Computed values

hexagonal Ge1 Mo31 S64 [P-6m2, hexagonal] / HSE06 / calculated Eg 0.41 eV
tetragonal Ge1 Li2 Sr1 Te4 [I-42m, tetragonal] / r²SCAN+rVV10 / magnetization M 0.00 μB per atom
Ca3MoO6 [R-3], interstitial Fe / the study of a defect (r²SCAN, against HSE06's band edges) / defect formation energy at mid-gap under the most favorable growth conditions -0.55 eV / midgap interstitial formation energy E_form relative to the elemental phase -0.55 eV
(001)-oriented monoclinic Cu1 Ge2 Hf2 surface [C2/m, monoclinic] / r²SCAN / work function φ 4.78 eV
(001)-oriented monoclinic Al7 La3 Pd4 surface [C2/m, monoclinic] / r²SCAN+rVV10 / work function φ 3.82 eV
monoclinic Ba1 Ge7 N10 [Pc, monoclinic] / r²SCAN+rVV10 / modulus of elasticity in shear 72 GPa / Young's modulus 182 GPa
(110)-oriented cubic ordered ZnSe0.875S0.125 surface [F-43m, cubic] / r²SCAN / surface energy per unit area 0.43 J/m²
Ag2ZnGeSeS3 [Cm] / HSE06 with spin-orbit coupling where it matters, at 300 K / hole density-of-states effective mass (HSE06) 1.64 m₀
La2SbI2 [P-3m1] / r²SCAN+rVV10 / calculated Eg 0.00 eV
trigonal Li2 Se2 Sr1 [P-3m1, trigonal] / QSGW with the vertex / vertex-corrected QSGW band gap 5.03 eV / minimum direct band gap from QSGW with vertex corrections 5.22 eV
tetragonal Ca3 Cl10 Cs4 [I4/mmm, tetragonal] / r²SCAN+rVV10 / mass density 3.03 g/cm^3 / decomposition energy ΔEd (compound minus competing phases) 1 meV atom⁻¹ / cohesion energy 3.99 eV atom⁻¹
Si3P4 [I-42m] / r²SCAN / modulus of elasticity in shear 57 GPa / Young's modulus 135 GPa
orthorhombic Ag24 Co1 Sn7 [Imm2, orthorhombic] / r²SCAN / mass density 9.76 g/cm^3 / decomposition energy ΔEd (compound minus competing phases) 66 meV atom⁻¹ / cohesion energy 2.95 eV atom⁻¹ / density of states at the Fermi level 0.29 per eV per atom
cubic Ba3 Nb4 O12 [Im-3m, cubic] / HSE06 / volume 13.8 A^3/atom
(102)-oriented tetragonal Cd4 S1 Se2 Te1 surface [I-42m, tetragonal] / r²SCAN+rVV10 / surface energy per unit area 0.46 J/m²
La3YO6 [R-3], (21-34) surface / HSE06, as a correction to r²SCAN+rVV10 / HSE06-calculated ionization energy (IE) 5.38 eV / HSE06 electron affinity -0.03 eV
orthorhombic potassium niobate / HSE06 / calculated Eg 3.61 eV
orthorhombic Ga1 Si1 Zr2 [Amm2, orthorhombic] / r²SCAN / mass density 6.31 g/cm^3 / decomposition energy ΔEd (compound minus competing phases) 8 meV atom⁻¹ / cohesion energy 5.59 eV atom⁻¹ / density of states at the Fermi level 0.41 per eV per atom
Zr5O2 [C2/c] / r²SCAN+rVV10 / volume 17.0 A^3/atom
SrIn2Te2Se2 [F222] / r²SCAN+rVV10 / E_form -1.00 eV atom⁻¹
Hf3Pb [I4/mmm] / r²SCAN / mass density 13.86 g/cm^3 / decomposition energy ΔEd (compound minus competing phases) 20 meV atom⁻¹ / cohesion energy 5.60 eV atom⁻¹ / density of states at the Fermi level 0.67 per eV per atom
Mg2PdCu3 [R-3m] / r²SCAN / volume 14.7 A^3/atom
defect chalcopyrite cadmium thioaluminate / HSE06 / calculated minimum direct band gap 4.00 eV / calculated band-gap energy (incl. SOC) 3.94 eV; vs measured: band gap = 3.94 eV (single crystal, 85 K, transmittance and reflectance), band gap = 3.82 eV (single crystal, 295 K, transmittance and reflectance)
orthorhombic Ca1 Cd1 P2 Sr1 [Cmc21, orthorhombic] / r²SCAN / minimum site-exchange energy of two unlike atoms 0.45 eV